DFT results

In the lab, FeS (hexagonal troilite, P-62c) shows a band gap of 0.04 eV. In the lab, FeS (troilite, P-62c) shows a density of 4.8 g/cm³.
Q: What does HSE give for trigonal FeS (P321)?
A: The calculated least direct gap is 2.62 eV and the density is 4.51 g/cm³.

Task: estimate the PBE0 result for tetragonal ClHe4NaO4 (P-42m).
Answer: calculated least direct gap 8.80 eV, density 0.98 g/cm³ and energy above competing phases 87 meV/atom

Q: What does r2SCAN+U give for orthorhombic Cs2F5HV2 (Cmcm)?
A: The calculated least direct gap is 3.44 eV.

Q: What does HSE give for KAcTi2O6 (R3m)?
A: The calculated least direct gap is 3.44 eV.

Q: What does HSE give for orthorhombic ordered K0.5Na0.5BiTi2O6 (Amm2)?
A: The calculated least direct gap is 4.14 eV.

Task: estimate the r²SCAN result for SrCa2TeO6 (P-1).
Answer: calculated least direct gap 3.85 eV

Task: estimate the GGA-PBE result for monoclinic O3PRb (P2_1).
Answer: calculated least direct gap 4.83 eV

In experiments on LiLuMo2O8 (scheelite-type, I41/a), the band gap is 3.58 eV.
Q: What does r²SCAN give for LiLuMo2O8 (P2)?
A: The calculated least direct gap is 3.14 eV.

Q: What does HSE give for AgYS2 (R-3m)?
A: The calculated least direct gap is 3.32 eV.

Q: What does HSE give for orthorhombic H3Na2Pd (Cmmm)?
A: The calculated least direct gap is 0.84 eV and the density is 2.93 g/cm³.

Q: What does r²SCAN give for cubic F6FeZr?
A: The calculated least direct gap is 0.91 eV.

Q: What does HSE give for tetragonal Ga2S4Sr (I-4)?
A: The calculated least direct gap is 4.00 eV.

Task: estimate the r2SCAN+U result for CrV2O7 (C2).
Answer: calculated least direct gap 0.38 eV

Q: What does HSE give for tetragonal BrHfN (P4/nmm)?
A: The calculated least direct gap is 3.71 eV.

Task: estimate the GGA-PBE result for RbGd3Cu2O6 (R-3m).
Answer: calculated least direct gap 2.42 eV

Q: What does HSE give for K2CuTaS4 (Fddd)?
A: The calculated least direct gap is 3.50 eV.

Q: What does HSEsol give for orthorhombic BrScSe (Pmmn)?
A: The calculated least direct gap is 2.37 eV, the density is 4.07 g/cm³ and the energy above competing phases is 1 meV/atom.

Q: What does HSE give for PbLu2Se4 (I-4m2)?
A: The calculated least direct gap is 2.11 eV.

Task: estimate the HSE result for CuIn2Br3 (Cmcm).
Answer: calculated least direct gap 2.04 eV

Task: estimate the HSE result for tetragonal Br2Cl4TeTl2 (I4/m).
Answer: calculated least direct gap 3.22 eV

Task: estimate the HSE result for CsLuS2 (P63/mmc).
Answer: calculated least direct gap 3.88 eV

Q: What does r2SCAN+U give for tetragonal FIn (P4/nmm)?
A: The calculated least direct gap is 2.36 eV.

Q: What does HSE give for K2MoO4 (I41/a)?
A: The calculated least direct gap is 6.11 eV.

Q: What does r²SCAN give for monoclinic C4Na2O8Sn (C2/c)?
A: The calculated least direct gap is 3.16 eV.